With PBEsol, we obtain for a substitutional Zn impurity at the Ag site (Zn_Ag) (site 2 of 3) in Ag₃Sb (space group Pmm2) (doped with 4.17% zinc and biaxially strained by -0.5% in the (001) plane) an electronic DOS in a window of about ±0.4 eV centered on the Fermi energy of 0.279 states/eV per atom.

Calculations on a neutral B interstitial in LaB6 (space group Pm-3m) (28-atom cell) with r2SCAN yield an electronic DOS in a window of about ±0.4 eV centered on the Fermi energy of 0.130 states/eV per atom.

With PBEsol, we obtain for a neutral Ge vacancy defect (Vac_Ge) (site 1 of 5) in Ge₅Si₉ (space group P1) (28-site supercell, μ_Ge at the Ge-rich limit) (remark: doubtful: it includes the strain energy of another functional's geometry) a defect formation energy of 3.63 eV.

Calculations on a neutral interstitial H atom (Hᵢ) in GaAl₂P₃ (space group Imm2) (calculated in a cell of 30 atoms) with PBE yield a largest displacement magnitude among host-lattice atoms of 0.913 Å.

With AM05, we obtain for the Ca₂SbBr (112̄0) surface (space group P6̄m2) (5.3 Å thick film) an IP of 3.93 eV.

With LDA, we obtain for the B2 ZrRu (1 1 0) surface (space group Pm3̄m) (18.3 Å thick film) (remark: doubtful: it includes the strain energy of another functional's geometry) a surface formation energy of 2.43 J/m2.

With WC, we obtain for the (010) surface of AuCuSb (space group Pmm2) (6.3 Å film) an electronic DOS in a window of about ±0.2 eV centered on the Fermi energy of 0.535 states/eV per atom.

Calculations on the Co₂NiCu (1 0 0) surface (space group I4/mmm) (3.4 Å thick film) with PBE yield a vacuum work function of 4.68 eV.

Calculations on a neutral Si antisite on the Ge site (Si_Ge) in GeSi₄C (space group P3m1) (24-atom simulation cell, with respect to the elemental phases) with MACE-MPA-0 (machine-learned potential) yield a defect formation energy of -0.21 eV.

Calculations on LaSi₂NbO₈ (space group I4̄m2) with PBEsol yield an average volume per atom of 11.9 Å³ per atom.

With HSE06@PBE, we obtain for the Cd₂HgS₂Se (112̄0) surface (space group P3m1) (6.4 Å thick film) a theoretical band gap of 2.11 eV.

With PBE, we obtain for the NiBi₂ (0 0 1) surface (space group C2/m) (16.4 Å thick film) a vacuum work function of 3.98 eV.

With LDA, we obtain for the rock-salt scandium(III) nitride (1 1 0) surface (4.7 Å thick film) a theoretical band gap of 0.00 eV. Experimentally, bulk ScN (rock salt, Fm-3m) has a band gap of 1.2 eV (ARPES).

Calculations on a neutral S vacancy defect (Vac_S) (site 3 of 5) in a sheet of W₂MoS₅Se (calculated in a cell of 27 atoms) with r2SCAN+D3(BJ) (remark: doubtful) yield an EA of 4.82 eV.

Calculations on Hf₂VRe₃ (space group P6₃/mmc) with SevenNet-l3i5 (machine-learned potential) yield a second-order elastic constant C44 of 3.04 GPa and a Poisson's ratio from the Hill-averaged bulk and shear moduli of 0.479.

With rev-vdW-DF2, we obtain for a neutral native Si interstitial (Siᵢ) in Pt₂GeSi (space group Pm) (calculated in a cell of 32 atoms) an electronic DOS in a window of about ±0.4 eV centered on the Fermi energy of 0.316 states/eV per atom.

With HSEsol, we obtain for a two-dimensional structure of β-indium(II) selenide (1L) an IP of 6.59 eV.

With PBEsol, we obtain for the (11-20) surface of MgGeN2 (space group R3m) (9.6 Å film) an IP of 4.91 eV.

Calculations on a substitutional Pb impurity at the Ba site (Pb_Ba) (site 3 of 3) in Ba₄Nb₂O₉ (space group P6₃/m) (1/8 substitution) with LDA yield a theoretical largest spacing between adjacent energy levels near the Fermi level of 2.957 eV and a theoretical HOMO-LUMO gap of 2.957 eV.

With r2SCAN+D3(BJ), we obtain for a two-dimensional structure of In₂TeSe (space group Cm) (2 ML) a cleaving energy of 0.25 J/m2.

With PBEsol, we obtain for the Pd₂InAs (1 0 0) surface (space group Pmn2₁) (5.3 Å thick film) an electronic DOS in a window of about ±0.2 eV centered on the Fermi energy of 0.423 states/eV per atom.

Calculations on a neutral C vacancy defect (Vac_C) (next to 3 Nb and 3 Ta) in Ta₂NbC₃ (space group P3̄m1) (calculated in a cell of 24 atoms) with PBEsol yield a mean outward relaxation of the nearest neighbours around the defect of 0.039 Å and a largest displacement magnitude among host-lattice atoms of 0.043 Å.

With PBE+D3(BJ), we obtain for the (1 1 0) facet of magnesium silver antimonide (MgAgSb) (space group F4̄3m) (6.9 Å thick film) a vacuum work function of 4.38 eV.

With PBEsol, we obtain for a (100)-oriented film of IrRh₅ (slab thickness ca. 13 Å, Miller indices {111} referred to the underlying cubic lattice) a vacuum work function of 5.36 eV.

With PBEsol, we obtain for RuNiSi₄ (space group P4/mmm) a lattice parameter a of 3.844 Å, a lattice parameter c of 5.636 Å, a D_calc of 5.425 g/cm3, a mean NN distance of 2.354 Å and a shortest interatomic distance of 2.339 Å.

With PET-OMat-S (machine-learned potential), we obtain for SnGeSb₄Te₈ (space group P2/m) an average volume per atom of 30.8 Å³ per atom.

Calculations on SnSi4C5 (space group Cm) with optB88-vdW yield an average electron effective mass of 0.29 m0.

With PBEsol, we obtain for a substitutional H impurity at the O site (H_O) in GeSiN₂O (space group Cc) (1/6 substitution) (remark: doubtful) a substitution energy E_sub of 5.03 eV.

With r2SCAN, we obtain for a substitutional Ti impurity at the Ga site (Ti_Ga) in In₂GaAlSb₄ (space group P4̄m2) (1/4 substitution) a total spin moment per cell of 1 μ_B and a maximum site-projected spin moment of 0.880 μ_B.

With LDA, we obtain for a two-dimensional structure of epsilon-gallium monotelluride (1L) an IP of 5.53 eV. Measurements on GaTe (C2/m) find an ionisation energy of 4.95 eV.

Calculations on Ga substituting for Cd in CdAs2 (space group I4122) (1 in 8) with r2SCAN yield a substitution energy E_sub of 0.55 eV.

With SevenNet-0+D3(BJ) (machine-learned potential), we obtain for Li3PSeS3 (space group Cm) a bulk modulus of 29 GPa.